compound; symmetry; case; method; remark; result; observed
MgSn2O3 (magnesium tin oxide); P3m1; -; DFT (PBE); -; atomic volume 18.2 Å^3/atom; -
Ba2PbWO6 (barium lead tungsten oxide); I4/m; -; DFT (PBEsol); -; lowest zone-center optical phonon frequency (negative if imaginary) -53.44 cm-1; -
Bi3Fe3S8 (bismuth iron sulfide); R-3m; -; MACE-MPA-0 (machine-learned potential); -; enthalpy of formation -0.22 eV per atom; -
MgGeSe3; -; sheet; DFT (PBE); -; calculated VBM–CBM gap 0.00 eV; -
Au2AgIn; P-6m2; -; DFT-LDA; -; "DOS near E_F (about ±0.2 eV) 0.260 states/eV per atom; average Fermi velocity 10.36 10⁵ m/s"; -
SnTe2 (tin telluride); I-42d; -; r2SCAN meta-GGA; doubtful: it includes the strain energy of another functional's geometry; enthalpy of formation -0.13 eV per atom; -
Bi3SbTe6; Pm; -; PBEsol+D3(BJ); -; calculated lowest direct bandgap 0.185 eV; -
Ta2NbSi6; C222; -2% biaxial strain in the (001) plane; r2SCAN meta-GGA; -; calculated VBM–CBM gap 0.00 eV; -
SrCu2Ge2 (strontium copper germanide); I4/mmm; -; PET-OMat-S (machine-learned potential); -; atomic volume 18.8 Å^3/atom; -
SrCdS2O8; Amm2; -; PBEsol+D3(BJ); -; conduction-band effective mass 0.49 m_0; -
NaCuMnF6; P42nm; -; r2SCAN meta-GGA; -; max. atomic spin moment m_s 3.770 μB; -
CdHgSeTe; P3m1; sheared by +4.5% between the [0001] and [11-20] axes; DFT-LDA; -; "strain energy 2.295 meV per atom; shear stress τ 0.535 GPa"; -
Mg3VN3 (magnesium vanadium nitride); Cmcm; -; DFT (PBEsol); -; atomic volume 11.8 Å^3/atom; -
Pt4SiGe; P-6m2; -; MACE-MPA-0 (machine-learned potential); -; "elastic tensor component C11 189.9 GPa; elastic tensor component C12 316.6 GPa; elastic tensor component C13 169.8 GPa; elastic tensor component C33 149.0 GPa; elastic tensor component C44 29.24 GPa"; -
CdIn2GeO6; P-6m2; under an applied pressure of 10 GPa; r2SCAN meta-GGA; -; atomic volume 12.3 Å^3/atom; -
Sb2Sn2O7; Fd-3m; -; r2SCAN meta-GGA; -; enthalpy of formation -1.45 eV per atom; -
PtNi3Al4; Pm; -; DFT (PBE); without LO-TO splitting; maximum zone-center phonon frequency (no LO-TO splitting) 375 cm-1; -
SnSi4C5; R3m; (10-10) in-plane biaxial strain of -1.2%; PET-OMAD-S (machine-learned potential); -; atomic volume 11.2 Å^3/atom; -
Li2TaNbS6 (lithium tantalum niobium sulfide); R3; -; GW (G₀W₀@PBEsol); -; calculated lowest direct bandgap 1.566 eV; -
TaTiN2; P-6; -0.75% biaxial strain in the (0001) plane; DFT (PBEsol); -; atomic volume 10.6 Å^3/atom; -
ZrTiN2 (zirconium titanium nitride); P-6m2; -; DFT (PBE); -; DOS near E_F (about ±0.2 eV) 0.293 states/eV per atom; -
Ti2Nb4C3 (titanium niobium carbide); P-3m1; -; DFT (PBE); doubtful; DOS near E_F (about ±0.2 eV) 0.727 states/eV per atom; -
Al3PAs2; I-4m2; -; GFN1-xTB (tight binding); without LO-TO splitting; maximum zone-center phonon frequency (no LO-TO splitting) 401 cm-1; -
Cs3LuBr6 (cesium lutetium bromide); Fm-3m; -; RPBE; -; conduction-band effective mass 0.36 m_0; -
t-HfO2; -; -; DFT (PBEsol); -; calculated lowest direct bandgap 4.573 eV; HfO2 (monoclinic, P21/c): smallest direct gap = 5.61 eV (powder, 300 K, diffuse reflectance)
MoSe2 (molybdenum selenide); -; two-dimensional (2D) nanosheet, constrained to the MoS2 lattice; PBE0@PBE; -; calculated VBM–CBM gap 2.52 eV; -
MgGe2HfO5; P3m1; -; PBE0@PBE; -; calculated VBM–CBM gap 3.06 eV; -
intermetallic TaNbGa6; P4/mmm; -; DFT (PBEsol); -; incompressibility 143 GPa; -
intermetallic TaNb5Mo6Al4; C2; (001) in-plane biaxial strain of -1.2%; r2SCAN meta-GGA; -; "longest Ta bond length in the first coordination shell 3.103 Å; strain perpendicular to the (001) plane 0.769 %"; -
NaLiTa2O6; Cmmm; -; DFT (PBE); -; enthalpy of formation -2.63 eV per atom; -
hcp La; -; (0001) in-plane biaxial strain of -1.6%; DFT (PBEsol); doubtful; strain energy 2.590 meV per atom; -
BaTiO3; Amm2; -2% biaxial strain in the (001) plane; PET-OMAD-S (machine-learned potential); -; "strain energy 11.24 meV per atom; mean in-plane stress (negative in compression) -7.327 GPa"; -